Calculations on TlNaCu2Se2 (space group P-3m1) with WC yield a calculated lowest direct band-gap energy E_dir of 0.241 eV. Calculations on ZnBr3 (space group C2) with GGA-PBEsol yield a calculated lowest direct band-gap energy E_dir of 2.422 eV. Calculations on InAlPSb (space group Pmm2) with GLLB-SC yield a calculated lowest direct band-gap energy E_dir of 0.772 eV. Calculations on ordered In0.6Al0.4P0.4Sb0.6 (space group R3m) (under biaxial strain of +1.5% in the (0001) plane) with PBEsol0 yield a calculated lowest direct band-gap energy E_dir of 0.984 eV, a strain energy per atom of 5.037 meV atom⁻¹ and a direction-averaged in-plane stress σip (positive for tension) of 1.876 GPa. Calculations on ordered Mg0.75Zn0.25Te (space group I-42m) with r²SCAN yield a calculated lowest direct band-gap energy E_dir of 2.669 eV. With HSE, we obtain for In4Al3NP6 (space group R3m) a calculated lowest direct band-gap energy E_dir of 0.414 eV and an orientationally averaged effective hole mass (harmonic average) of 0.293 m₀. Calculations on MgNb2O6 (space group C2/m) with HSE yield a calculated lowest direct band-gap energy E_dir of 5.629 eV and an orientationally averaged effective hole mass (harmonic average) of 2.336 m₀. Measurements on MgNb2O6 (Pbcn) find an optical gap of 4.2 eV (single crystal, 15 K, optical absorption edge). With GW (G₀W₀@PBE), we obtain for B2NP (space group P-4m2) a calculated lowest direct band-gap energy E_dir of 1.265 eV.